Simulation summary

## BaPbSr<sub>2</sub>Hf<sub>4</sub>O<sub>12</sub> [I4/mmm], at 5 GPa
PBE0@PBE results
theoretical lowest direct band-gap energy E<sub>dir</sub>: 5.984 eV

## Li<sub>3</sub>N [P6/mmm], (0001) biaxial strain, ε = +1%
GW (G0W0 from PBE) results
theoretical lowest direct band-gap energy E<sub>dir</sub>: 1.995 eV

## K<sub>6</sub>MgTe<sub>4</sub> [P6<sub>3</sub>mc]
HSE06@PBE results
theoretical lowest direct band-gap energy E<sub>dir</sub>: 2.648 eV

## BN [Fmm2], -2% uniaxial strain along [001]
LDA (VWN) results
theoretical lowest direct band-gap energy E<sub>dir</sub>: 4.420 eV
experiment: BN (hexagonal (layered), P63/mmc): smallest direct gap 6.42 eV (film, 300 K, photocurrent excitation spectroscopy)

## HfSnO4 [I41/a], at 8 GPa
PBEsol results
theoretical lowest direct band-gap energy E<sub>dir</sub>: 3.363 eV

## Ga<sub>4</sub>AlAs<sub>4</sub>Sb [Imm2], -1.2% [001] uniaxial strain
PBE0 results
theoretical lowest direct band-gap energy E<sub>dir</sub>: 1.389 eV

## GaAl<sub>2</sub>N<sub>3</sub> [P6<sub>3</sub>mc]
HSE06@PBE results
theoretical lowest direct band-gap energy E<sub>dir</sub>: 4.747 eV
experiment: GaAl2N3 (alloy, P63mc): band gap 4.87 eV (film, optical transmittance and reflectance)

## Zn3SeTe2 [I-4m2]
GW (G0W0 from PBE) results
theoretical lowest direct band-gap energy E<sub>dir</sub>: 1.937 eV

## tetragonal CsAuI<sub>3</sub>, (100) biaxial strain, ε = +1.2%
HSE06@PBE results
theoretical lowest direct band-gap energy E<sub>dir</sub>: 1.235 eV
experiment: unstrained CsAuI3 (mixed-valence double perovskite, I4/mmm): band gap 1.31 eV (direct)

## Sc<sub>2</sub>In<sub>3</sub>AlN<sub>6</sub> [Pm], -1% [100] uniaxial strain
PBEsol results
theoretical lowest direct band-gap energy E<sub>dir</sub>: 1.759 eV

## CaCl2 [Fm-3m], +1% biaxial strain in the (001) plane
HSE06+D3(BJ) results
theoretical lowest direct band-gap energy E<sub>dir</sub>: 6.227 eV
experiment: unstrained CaCl2 (Pnnm): band gap 10.5 eV (single crystal, XPS and quantum yield)

## ScGa<sub>2</sub>PO<sub>7</sub> [Cm], +1.5% [010] uniaxial strain
SCAN results
theoretical lowest direct band-gap energy E<sub>dir</sub>: 4.812 eV

## SrSeO<sub>4</sub> [F-43m], using the BaSeO<sub>4</sub> cell parameters
HSE06@PBE results
theoretical lowest direct band-gap energy E<sub>dir</sub>: 4.729 eV

## phenacite-type Ge<sub>3</sub>N<sub>4</sub>, +1% [1-100] uniaxial strain
HSE06@PBE results
theoretical lowest direct band-gap energy E<sub>dir</sub>: 3.575 eV

## W<sub>2</sub>SSe<sub>3</sub>, sheet, ΔL/L<sub>0</sub> = +3% along the in-plane direction orthogonal to a shortest lattice vector, other dimensions clamped
PBEsol results
theoretical lowest direct band-gap energy E<sub>dir</sub>: 1.423 eV

## In2GaP2Sb [P3m1]
HSE03 results
theoretical lowest direct band-gap energy E<sub>dir</sub>: 0.587 eV